Formula & Symmetry & System & Method & Remark & Result & experiment \\
\hline
perovskite SrTiO$_3$ with 1 Sr replaced by Ba in a supercell of 4 formula units & - & (001) film clamped to the lattice of SrVO3, space group Cmm2, pseudocubic axes a ≤ b & PBEsol & not checked against measurements; for one orientation of the dopants & unit-cell dimension a 3.811 Å; cell parameter along the b axis 3.811 Å; unit cell parameter c 4.058 Å; V/Z 58.93 Å3; ⟨B–X–B⟩ angle (B = octahedral cation, X = bridging anion) 170.3 ° & - \\
planar-constrained hexagonal h-GaN with 8.33% of the cations replaced by Nd & - & stress-free, one quasi-random Ga44Nd4N48 cell & r2SCAN & not checked against measurements & a-axis length 3.372 Å; c lattice parameter 4.834 Å & - \\
perovskite LaLuO3 & - & (001) film at +2% biaxial strain, space group P21/m, pseudocubic axes a ≤ b & LDA & not checked against measurements & unit-cell dimension a 4.187 Å; cell parameter along the b axis 4.187 Å; unit cell parameter c 4.044 Å; V/Z 70.85 Å3; ⟨B–X–B⟩ angle (B = octahedral cation, X = bridging anion) 142.4 °; max(abs(α − 90°), abs(β − 90°), abs(γ − 90°)) 1.9 ° & - \\
anatase TiO$_2$:Sc,F (2 Sc replacing Ti, 2 F replacing O, 8-formula-unit cell) & - & lowest arrangement found, stress-free, space group C2/m, the ideal anatase cell's axes a ≤ b & LDA & not checked against measurements & unit-cell dimension a 3.773 Å; cell parameter along the b axis 3.811 Å; unit cell parameter c 9.726 Å; V/Z 34.96 Å3; max(abs(α − 90°), abs(β − 90°), abs(γ − 90°)) 1.1 ° & - \\
SrSnO$_3$ in its perovskite form & - & (001) film at -3% biaxial strain, space group I4/mcm, pseudocubic axes a ≤ b & PBEsol & not checked against measurements; its symmetry isn't settled & unit-cell dimension a 3.923 Å; cell parameter along the b axis 3.923 Å; unit cell parameter c 4.180 Å; V/Z 64.33 Å3; ⟨B–X–B⟩ angle (B = octahedral cation, X = bridging anion) 161.1 ° & - \\
B2 PdAl & - & - & r2SCAN & - & unit cell dimension a 3.052 Å & a = 3.043 Å (CsCl type, high-temperature modification, X-ray diffraction) \\
planar-constrained hexagonal h-ZnO with 4.17% of the cations replaced by Mg & - & stress-free, one quasi-random Zn46Mg2O48 cell & LDA & not checked against measurements & a-axis length 3.375 Å; c lattice parameter 4.407 Å & - \\
perovskite SrTiO3 with 1 Hf for Ti in 4 formula units & - & (111) film at -2% biaxial strain, space group P1, pseudocubic axes a ≤ b ≤ c & PBEsol & not checked against measurements; for one orientation of the dopants & unit-cell dimension a 3.890 Å; cell parameter along the b axis 3.903 Å; unit cell parameter c 3.931 Å; V/Z 59.63 Å3; ⟨B–X–B⟩ angle (B = octahedral cation, X = bridging anion) 165.7 °; max(abs(α − 90°), abs(β − 90°), abs(γ − 90°)) 1.6 ° & - \\
C11b TaNi$_2$ & - & - & RPBE & the lattice has imaginary phonons at 295 K in one or more functionals & unit cell dimension a 3.196 Å; unit-cell parameter c 7.966 Å & a = 3.16, c = 7.95 Å (Cr2Al type, X-ray powder diffraction) \\
wurtzite ZnO doped with 50% Mg on the cation sites & - & (0001) film at 0% biaxial strain, one quasi-random Zn24Mg24O48 cell & r2SCAN+rVV10 & not checked against measurements & a-axis length 3.247 Å; c lattice parameter 5.133 Å & - \\
Pca21-phase ZrO$_2$ doped with 12.5% La and 6.25% Si (cation-site basis) and containing 3.12% compensating O vacancies (O-site basis) & - & stress-free, one quasi-random Zr26La4Si2O62 cell & LDA & not checked against measurements; the polar phase is strongly distorted & a-axis length 5.290 Å; unit-cell edge b 5.075 Å; c lattice parameter 5.108 Å & - \\
VCoB$_3$ & Cmcm & axes c < a < b & r2SCAN & - & unit cell dimension a 2.988 Å; unit-cell edge length b 17.375 Å; unit-cell parameter c 2.965 Å & a = 3.04, b = 17.55, c = 2.98 Å (diffraction, on the paper's own axes) \\